DFT results

formula & space group & system & functional & result & measured \\
\hline
TlIn$_3$Sc$_4$O$_8$ & Pm & - & DFT (r2SCAN) & V/N 17.2 A^3/atom & - \\
Hf$_2$Nb$_3$TiC$_6$ & C2/m & (100) slab, 9.5 Å slab & hybrid DFT (HSE06) & work function Φ 3.55 eV & - \\
Ca$_2$MgNi$_2$ & P4/mbm & - & hybrid DFT (HSE06) & density of electronic states g(E) within roughly 0.4 eV on either side of the Fermi level 0.469 states/eV per atom & - \\
NbTeI$_3$ & P2/c & - & r²SCAN+D3(BJ) & mean interlayer distance 7.476 angstrom & - \\
MgLu$_2$TiO$_6$ & P2$_1$/c & - & r²SCAN50 & computed maximum bandgap in the neighbourhood of the Fermi energy 8.531 eV; computed E$_{gap}$ (HOMO-LUMO) 8.531 eV & - \\
Ru$_3$CuAl$_2$ & P-3m1 & (10-10) slab, 14.5 Å slab & DFT (r2SCAN) & density of electronic states g(E) within roughly 0.2 eV on either side of the Fermi level 0.830 states/eV per atom & - \\
Ti$_2$TaRu$_6$Al$_3$ & P-3m1 & - & DFT (PBEsol) & formation energy from the elements -0.73 eV/atom & - \\
MgSiO3 post-perovskite & Cmcm & In substituting for Si, 1 in 12 & DFT (r2SCAN) & a-axis length 2.725 angstrom; cell parameter along the b axis 9.179 angstrom; unit-cell edge length c 6.728 angstrom; average nearest-neighbor distance at the 6-coordinate dopant site 2.079 angstrom; atomic volume change ΔΩ/Ω$_0$ 3.574 % & - \\
NaO$_2$Cl & C2/c & - & hybrid DFT (HSE06) & a-axis length 6.562 angstrom; cell parameter along the b axis 6.571 angstrom; unit-cell edge length c 6.470 angstrom; density ρ 2.411 g/cm³; nearest-neighbor distance averaged over all atoms 1.775 angstrom; cell angle beta (conventional cell) 116.7 degrees & b = 6.442 Å (diffraction, on the paper's own axes), density 2.468 g/cm³ \\
Sc$_7$CoCl$_{12}$ & R-3 & calcium incorporated on the scandium sublattice (next to 5 Cl and 1 Co), 1/14 substitution & r²SCAN+rVV10 & M$_{tot}$ per cell 1 Bohr magnetons; largest atomic spin magnetic moment 0.196 Bohr magnetons & - \\
ScCu$_2$Al$_3$ & P6/mmm & - & DFT (PBEsol) & formation energy from the elements -0.34 eV/atom & - \\
BaScP & P4/nmm & - & r²SCAN+rVV10 & density of electronic states g(E) within roughly 0.4 eV on either side of the Fermi level 0.856 states/eV per atom & - \\